DFT-r2SCAN gives the (100) surface of V4N3 (I4/mmm) (6.1 Å film) an E_surf of 1.55 J m-2.

HISS+SOC predicts that GaInNAs (Pmc21) has a calculated band-gap energy of 0.77 eV.

DFT (LDA) predicts that a freestanding sheet of Bi2SbGaTe6 (Pm) (1L nanosheet) has a calculated E_g^dir of 0.641 eV.

As measured, Ca2Al2O5 (phase not stated) has a formation enthalpy of -707 kcal/mol, or -3.41 eV/atom (298 K). MACE-MPA-0+D3(BJ) (machine-learned potential) predicts that brownmillerite-type C2A has a ΔH_f of -3.28 eV per atom.

Measurements on Ta5Ga3 (I4/mcm) find a formation enthalpy of -226.4 kJ/mol (powder, direct synthesis calorimetry at 1373 K). GAM gives Ta5Ga3 (I4/mcm) (remark: doubtful: it includes the strain energy of another functional's geometry) a ΔH_f of -0.39 eV per atom.

DFT-r2SCAN predicts that the (11-20) surface of HfZrAsP (P-6m2) (3.7 Å film) has a work function Φ of 4.63 eV.

DFT-PBEsol predicts that a Pt_Sb center (site 1 of 2) in trigonal GST147 (sublattice concentration 1/16) (remark: doubtful: it includes the strain energy of another functional's geometry) has a ΔE_sub of 0.69 eV.

DFT-HSE06 gives the (001) surface plane of Mg3SSe2 (Immm) (11.4 Å thick) an electron affinity χ of 3.40 eV.

DFT-PBEsol predicts that an Ir_Co center (next to 4 Co and 8 Fe) in Ni2Co2Fe5Mn (P4mm) (25% Ir doping) (remark: doubtful) has a cell length a of 2.465 Å, a c of 17.55 Å, an average nearest-neighbor distance at the 12-coordinate dopant site of 2.509 Å and an atomic volume change ΔΩ/Ω_0 of 1.514 %.

BEEF-vdW predicts that a neutral Ni_Cu center in Al3Cu2NiHfSc2 (Cm) (27-site supercell, all Δμ = 0 relative to the elemental phases) (remark: doubtful: it includes the strain energy of another functional's geometry) has an E_form of -0.74 eV.

DFT-PBEsol predicts that the (11-20) surface plane of RuLa (P63/mmc) (9.7 Å thick) (remark: doubtful) has an electronic DOS in a window of about ±0.2 eV centered on the Fermi energy of 0.671 states/eV per atom.

r2SCAN+rVV10+SOC gives In2Ti5Ta (I4/mmm) a volume of 18.0 Å^3/atom.

DFT-PBEsol predicts that IrTa3Zr2 (P63/mmc) has an electronic DOS in a window of about ±0.4 eV centered on the Fermi energy of 0.752 states/eV per atom, a Voigt–Reuss–Hill shear modulus of 78.78 GPa, a Hill Young's modulus E_H of 207.8 GPa, an elastic stiffness constant C11 of 285.1 GPa, an elastic stiffness constant C12 of 117.1 GPa and an elastic stiffness constant C13 of 154.5 GPa.

DFT-HSE06 gives a Ga_Sn center in SnInSb (P3m1) (11.1% Ga doping) an electronic DOS in a window of about ±0.4 eV centered on the Fermi energy of 0.354 states/eV per atom.

DFT-PBEsol predicts that the (100) surface plane of Sc3AsTe (P21/m) (6.4 Å thick) has an E_surf of 1.06 J m-2.

DFT-HSE06 predicts that Pt2La3Ge4 (C2/m) has an electronic DOS in a window of about ±0.2 eV centered on the Fermi energy of 0.370 states/eV per atom.

PET-MAD-S 1.6 (machine-learned potential) predicts that IrSrSi (P213) has a ΔH_f of -0.87 eV per atom.

DFT-PBEsol gives the (100) surface of AcZnPO (P4/nmm) (14.3 Å film) an E_surf of 0.93 J m-2.

DFT-HSE06 gives NiMnSrGe2 (I-4m2) an electronic DOS in a window of about ±0.2 eV centered on the Fermi energy of 0.325 states/eV per atom, a spin polarization ratio near the Fermi energy of 29.51 % and a largest atomic spin magnetic moment of 3.847 μ_B.

vdW-DF2 predicts that a Pb_P center (site 1 of 5) in beryllium diphosphide (C2/c) (sublattice concentration 1/16) (remark: doubtful: it includes the strain energy of another functional's geometry) has a ΔE_sub of 2.78 eV.

DFT-HSE06 predicts that a neutral V_O center (site 1 of 4) in Ti2WNbO8 (Cmm2) (24-site supercell, all Δμ = 0 relative to the elemental phases) (remark: doubtful: it includes the strain energy of another functional's geometry) has an E_form of 5.62 eV.

DFT-HSE06 predicts that the (010) surface plane of IrCaSr2 (Pnma) (9.7 Å thick) (remark: doubtful: it includes the strain energy of another functional's geometry) has an E_surf of 0.38 J m-2.

DFT (LDA) gives D1a Cu4Ti an electronic DOS in a window of about ±0.4 eV centered on the Fermi energy of 0.581 states/eV per atom.

DFT-PBEsol gives SnVO4 (Cmmm) a Voigt–Reuss–Hill shear modulus of 105.9 GPa, a Hill Young's modulus E_H of 274.0 GPa, a largest atomic spin magnetic moment of 0.852 μ_B, a Poisson's ratio from the Hill-averaged bulk and shear moduli of 0.293, a polycrystalline longitudinal elastic wave velocity v_l of 7.824 km/s and a shear sound speed (polycrystalline) of 4.231 km/s.